Calculations on InKP2S7 (C2, no. 5) (at a pressure of 2 GPa) with evGW@r²SCAN yield a calculated direct band gap of 4.074 eV.

Calculations on C20H8O2 (P2_1/c, no. 14) with rVV10 yield a calculated direct band gap of 1.696 eV.

With r²SCAN, we obtain for a sheet of Hf2S3Se a calculated direct band gap of 1.399 eV.

Calculations on NaBiTi2O6 (C2/c) with HISS yield a calculated direct band gap of 5.348 eV, a Hill-averaged shear modulus G_H of 21.59 GPa, a modulus of elasticity (Hill average) of 55.45 GPa, a Hill-averaged Poisson ratio of 0.284, a v_L (polycrystal) of 3.998 km s⁻¹ and a S-wave velocity of the polycrystalline material of 2.195 km s⁻¹. Experiment gives Bi0.5Na0.5TiO3 (rhombohedral perovskite, R3c) a band gap of 3.3 eV.

With GW (G₀W₀@HSE06), we obtain for PtS8SnTi2 (P3m1, no. 156) (biaxially strained by -2.4% in the (0001) plane) a calculated direct band gap of 1.541 eV.

Calculations on CSi (P3m1, no. 156) with r²SCAN yield a calculated direct band gap of 3.294 eV. As measured, CSi (cubic, F-43m) has a smallest direct gap of 6.0 eV (300 K).

Calculations on As2BaGeO8 (C2/m, no. 12) with HSE yield a calculated direct band gap of 5.168 eV.

With HSEsol, we obtain for S4Se4TiZr3 (P3m1, no. 156) (-0.5% uniaxial deformation along [1-100]) a calculated direct band gap of 0.910 eV.

Calculations on BaClF (P4/nmm, no. 129) with PBE0 yield a calculated direct band gap of 7.551 eV.

Calculations on Li4S4Sn (I-42m, no. 121) with HSE yield a calculated direct band gap of 3.911 eV and a direction-averaged hole mass m_h (harmonic mean) of 0.836 m_e. In the lab, Li4S4Sn (orthorhombic, Pnma) shows a band gap of 3.54 eV.

Calculations on Cd2PbSe3 (P3m1, no. 156) with HSE yield a calculated direct band gap of 1.886 eV.

With DFT-LDA, we obtain for CN5O2Rb (Cc, no. 9) a calculated direct band gap of 2.760 eV.

Calculations on Cl6InTl (C2, no. 5) (biaxially strained by -2.4% in the (001) plane) with rSCAN yield a calculated direct band gap of 3.140 eV.

Calculations on C4H4I2ZnN2 (Imma, no. 74) with TASK yield a calculated direct band gap of 2.184 eV.

With HSE, we obtain for S7Se3Sn4Zr (P3m1, no. 156) a calculated direct band gap of 1.900 eV.

With PBE0, we obtain for Ag2HgS4Si (Pmn2_1, no. 31) (biaxially strained by -3% in the (001) plane) a calculated direct band gap of 2.416 eV and a median optical transition energy E_med of 7.422 eV.